Calculated properties

## Fe$_{24}$BP$_{11}$ [P-62m]
r2SCAN results
bulk modulus B$_{0}$: 220 GPa

## LiVWO$_{6}$ [Cm]
r2SCAN results
net spin moment: 0.00 μB/atom

## TiTaO4 [P-421m], bands: r2scan, kelvin: 600
r2SCAN+DMFT on the frontier bands at 600 K results
instantaneous local moment √⟨m_z²⟩ from DMFT for the frontier bands: 1 μ_B

## Cu$_{2}$MoO$_{4}$F$_{2}$ [Pbcn]
r2SCAN results
mean atomic volume: 10.9 Å3/atom

## YInTiO$_{5}$ [P-4m2]
r2SCAN results
formation energy: -3.00 eV atom⁻¹

## Mn$_{3}$FeSi$_{4}$ [R3]
r2SCAN results
mean atomic volume: 11.6 Å3/atom

## TiCd$_{2}$ [P6/mmm], j: 0.0, double counting: fixed, bands: r2scan, kelvin: 600
r2SCAN+DMFT at 600 K with J = 0 eV and a fixed double counting results
magnetic-ion character at the poorer band edge in DMFT, set to 0 if gapless or if a wide band determines the gap: 0.00 %

## Ce$_{2}$YH$_{6}$ [I4/mmm]
r2SCAN results
H$_{2}$ release energy: 1.99 eV per molecule
weight fraction released as H$_{2}$ in the first step: 1.07 %

## Cu4VSe4 [P-43m], (111) surface
r2SCAN results
surface energy: 0.38 J/m2

## IrTeO$_{6}$(01-12) surface [R-3]
r2SCAN results
surface energy: 0.75 J/m2

## BiCrO4 [I41md]
r2SCAN+U results
ρ: 7.59 g/cc
energy relative to competing phases: 134 meV atom⁻¹

## VSBr [Pmmn]
r2SCAN+rVV10 results
ρ: 4.05 g/cc
cohesive energy of the solid: 4.32 eV atom⁻¹

## AgCuHgSiS$_{4}$ [I-4]
HSE06 results
computed band gap E$_{g}$: 1.46 eV

## W$_{26}$S$_{53}$ [Pm]
r2SCAN+D4 results
formation energy: -0.89 eV atom⁻¹

## DyVO$_{4}$ [P4/nbm]
HSE06 results
remark: 4f levels left out
computed band gap E$_{g}$: 3.75 eV
experiment: DyVO4 (I41/amd): band gap = 3.65 eV (powder, diffuse reflectance)

## CsAuBr₃ [I4/mcm]
r2SCAN+rVV10 results
net spin moment: 0.00 μB/atom

## Rb$_{3}$OI [Pm-3m]
r2SCAN results
computed dE_g/d ln V: -1.67 eV
dE_g/dP: 88.6 meV per GPa
computed volume deformation potential of the minimum direct band gap: -1.67 eV

## CuO$_{2}$ [Pnnm], double counting: following, bands: pbesol, kelvin: 600
PBEsol+DMFT at 600 K, paramagnetic results
largest PM-state long-lived site magnetic moment along one axis calculated with DMFT: 0.88 μ_B
largest equal-time local moment along one axis in DMFT: 0.95 μ_B

## Mo6Co5Si7 [Cmcm], (111) surface, no spin
r2SCAN results
surface energy: 2.47 J/m2

## Li$_{2}$FeF$_{4}$ [Pmmm]
r2SCAN+U results
formation energy: -2.77 eV atom⁻¹

## Zn$_{3}$AlAs$_{3}$ [P-4m2]
r2SCAN+rVV10 results
mean atomic volume: 20.8 Å3/atom

## Mg$_{2}$SiO$_{4}$ [Cmc2$_{1}$]
r2SCAN results
ρ: 3.85 g/cc
energy relative to competing phases: 208 meV atom⁻¹
cohesive energy of the solid: 5.65 eV atom⁻¹
experiment: Mg2SiO4 (forsterite, Pnma): density = 3.22 g/cm³ (theoretical density)

## NaLiLu2(NO3)8 [P1]
HSE06 results
computed minimum vertical gap between the valence and conduction bands: 5.39 eV
ρ: 2.40 g/cc
energy relative to competing phases: -1 meV atom⁻¹

## PdHf$_{2}$O$_{6}$ [R-3m]
r2SCAN results
ρ: 7.88 g/cc
energy relative to competing phases: 218 meV atom⁻¹
cohesive energy of the solid: 6.23 eV atom⁻¹